{"formula": "KInBr3", "sg": "R3", "xc": "DFT (PBEsol)", "θ_D^el [K]": 123.2}
{"formula": "Ga3Al2As2Sb3", "sg": "I-4m2", "xc": "DFT (PBEsol)", "θ_D^el [K]": 290.1}
{"formula": "SrCu2S2", "sg": "I4/mmm, no. 139", "xc": "DFT (r2SCAN)", "θ_D^el [K]": 302.0}
{"formula": "InAlN2", "sg": "Pmc21", "xc": "PET-OMAD-S (machine-learned potential)", "θ_D^el [K]": 528.6}
{"formula": "Ir2Ni", "sg": "Cmcm, no. 63", "xc": "DFT (PBEsol)", "θ_D^el [K]": 420.3}
{"formula": "PbTiO3", "sg": "P21/m", "lab value": "PbTiO3 (P4mm): Debye temperature = 337 K (polycrystal, calorimetric, specific heat)", "xc": "DFT (PBEsol)", "θ_D^el [K]": 294.2}
{"formula": "MnCoC2", "sg": "Amm2, no. 38", "case": "at 6 gigapascals", "xc": "hybrid DFT (HSE06)", "θ_D^el [K]": 682.9}
{"formula": "K2BaTa2O7", "sg": "I4/mmm", "xc": "DFT (PBEsol)", "θ_D^el [K]": 410.4}
{"formula": "Ru2CuAl", "sg": "P4/mmm, no. 123", "xc": "vdW-DF-C09", "θ_D^el [K]": 491.1}
{"formula": "CoIr4Fe3", "sg": "I4/mmm", "xc": "MACE-MPA-0 (machine-learned potential)", "θ_D^el [K]": 406.9}
{"formula": "NbIrSi", "sg": "Pnma, no. 62", "xc": "hybrid DFT (HSE06)", "θ_D^el [K]": 472.1}
{"formula": "MnIrCoSn", "sg": "F-43m, no. 216", "xc": "DFT (PBEsol)", "θ_D^el [K]": 323.0}